Calculated properties

Crystal, Case, Method, Calculated smallest direct gap [eV], observed
chalcopyrite magnesium silicon phosphide, "ε = +3% along [100], all other strain components zero", HSE, 2.012, unstrained MgSiP2 (I-42d): band gap = 2.2 eV